First-principles data

Al8AsP3Sb4 (space group I-4m2) by PBEsol => ΔEf -0.26 eV atom⁻¹
MoWS4 (space group Cm) by PBE+D3(BJ) => ΔEf -0.98 eV atom⁻¹
WRbN2F (space group P4/mmm) by PBEsol => ΔEf -0.84 eV atom⁻¹
ditantalum boride (space group Pbcn) by PET-OMat-S (machine-learned potential) => ΔEf -0.32 eV atom⁻¹
CdZnHg2Te4 (space group I-42m) by PET-OMat-S (machine-learned potential) => ΔEf -0.31 eV atom⁻¹
Tl2CO (space group P3m1) by LDA (remark: doubtful: it includes the strain energy of another functional's geometry) => ΔEf 0.50 eV atom⁻¹
Ge2SSe (space group P21/m) by PET-OMAD-S (machine-learned potential) (remark: doubtful: it includes the strain energy of another functional's geometry) => ΔEf -0.24 eV atom⁻¹
Al4AsPSb2 (space group Cm) by PBE => ΔEf -0.32 eV atom⁻¹
MgAg (space group R-3m) by PET-MAD-S 1.6 (machine-learned potential) => ΔEf -0.08 eV atom⁻¹ [observed: MgAg (Pm-3m): formation enthalpy = -36.9 kJ/mol, or -0.1912 eV/atom (273 K, tin solution calorimetry)]
Na3WN3 (space group Cc) by PBE => ΔEf -0.47 eV atom⁻¹ [observed: formation enthalpy = -358.7 kJ/mol (high-temperature calorimetry)]
Ta2In2Sr3BaO12 (space group I4mm) by MACE-MPA-0 (machine-learned potential) => ΔEf -2.76 eV atom⁻¹
AgCu3O2 (space group R-3m) by optB88-vdW => ΔEf -0.44 eV atom⁻¹
B3 aluminum arsenide by MS2 (remark: doubtful: it includes the strain energy of another functional's geometry) => ΔEf -0.59 eV atom⁻¹ [observed: formation enthalpy = -29 kcal/mol]
Ta3BaO6 (space group R3m) by RPBE (remark: doubtful: it includes the strain energy of another functional's geometry) => ΔEf -1.93 eV atom⁻¹
β-copper(I) tetraiodomercurate(II) by PBE => ΔEf -0.36 eV atom⁻¹
PbAl2CaSi (space group P3m1) by revPBE (remark: doubtful: it includes the strain energy of another functional's geometry) => ΔEf -0.13 eV atom⁻¹